Calculated properties

We ran r²SCAN+rVV10 on benitoite-type BaSi₄O₉ and found that its shear modulus is 82 GPa and its Young's modulus is 208 GPa.

When HfZr2Ge2 (space group P4/mbm) is calculated with r²SCAN, the coherence length without defects in r2SCAN is 652 nm, the London penetration depth without defects in r2SCAN is 73 nm, the product of λ and the phonons' mean square energy is 152 meV² and the logarithmic mean energy of the phonons that couple in r2SCAN is 15.8 meV.

When rhombohedral Ba₃Pt₇B₂ (space group R3̄m, No. 166) is calculated with r²SCAN, the resistivity at 300 K is 28 μΩ cm.

We ran r²SCAN on the (131) face of orthorhombic W₃B₂ (space group Cmmm, No. 65) and found that its surface energy is 3.2 J/m².

We ran r²SCAN on the (100) surface of Nb4Ni4Si7 (space group I4/mmm) (no spin) and found that its work function is 4.9 eV.

When hexagonal RbScO₂ (space group P6₃/mmc, No. 194) (temperature: 300, mass of: Sc, mass: 167.3) is calculated with Boltzmann equation in r²SCAN, with Sc's mass set to 167.3, the mean lattice thermal conductivity at 300 K by the Boltzmann equation in r2SCAN, with one element's mass changed is 9.44 W/(m K), the lattice thermal conductivity in its best direction at 300 K by the Boltzmann equation in r2SCAN, with one element's mass changed is 11.18 W/(m K), the lattice thermal conductivity in its worst direction at 300 K by the Boltzmann equation in r2SCAN, with one element's mass changed is 5.97 W/(m K), the ratio of the best direction's lattice thermal conductivity to the worst's at 300 K by the Boltzmann equation in r2SCAN, with one element's mass changed is 1.87, the mean lattice thermal conductivity with one isotope of each element at 300 K by the Boltzmann equation in r2SCAN, with one element's mass changed is 9.53 W/(m K) and the mean width of the phonons, as a share of their frequency, at 300 K by the Boltzmann equation in r2SCAN, with one element's mass changed is 2.20 %.

When trigonal In₃SbTe₂ (space group P3̄m1, No. 164) is calculated with r²SCAN, intrinsic part, bands filled at 300 K, the spin Hall conductivity in r2SCAN is 141 ħ/e S/cm and the spin Hall conductivity in r2SCAN with the spin along its own flow is 20 ħ/e S/cm.

When trigonal BaSb₂O₆ (space group P3̄1m, No. 162) (gap: HSE06, wavelength: 589, thickness: 500) is calculated with r²SCAN with independent particles and HSE06's gap, at long wavelengths, the long-wave refractive index by independent particles is 1.78 and the long-wave birefringence by independent particles is 0.029.

When In3O3(BO3) (space group Cm) is calculated with r²SCAN, the density is 6.20 g/cm³, the energy above competing phases is 111 meV/atom and the cohesive energy is 5.00 eV/atom.

When hexagonal BaAl₂O₄ (space group P6₃, No. 173) is calculated with Boltzmann equation in r²SCAN, the share of the lattice thermal conductivity that is tunnelling between modes at 300 K by the Boltzmann equation in r2SCAN is 66.18 %, the ratio of the lattice thermal conductivity in r2SCAN at 300 K in the best direction to that in the worst is 2.29, the lattice thermal conductivity in r2SCAN at 300 K in the worst direction is 0.98 W/(m K), the mean width of the phonons, as a share of their frequency, in r2SCAN at 300 K is 5.5 % and the mean lattice thermal conductivity at 300 K by the Boltzmann equation in r2SCAN is 1.41 W/(m K).

When orthorhombic CsNdMnS₃ (space group Cmcm, No. 63) is calculated with r²SCAN+rVV10, the formation energy is -1.8 eV per atom.

We ran PBE0 on monoclinic SnS₂O₆F₂ (space group P2₁/c, No. 14) and found that its net magnetic moment is 0.0 μB per atom.

When MnTiSe4 (space group P-3m1) is calculated with r²SCAN, the bulk modulus is 25 GPa.

Experimentally, Co2TiSn (Fm-3m) has an ordered moment of 1.03 μB (for Co, Moment per Co) and a saturation moment per atom of 0.48 μB. When Heusler Co₂TiSn is calculated with r²SCAN+rVV10, the largest atomic moment is 1.24 μB, the magnetisation is 0.42 T, the size of the spin polarisation at Fermi level is 100 % and the lead of parallel spins over the best other order is 124 meV per magnetic atom.

We ran r²SCAN on the (130) face of orthorhombic Mg₆Au (space group Cmcm, No. 63) and found that its surface energy is 0.8 J/m².

When trigonal MgZrI₆ (space group P3̄1c, No. 163) is calculated with HSE, the calculated least direct gap is 2.52 eV.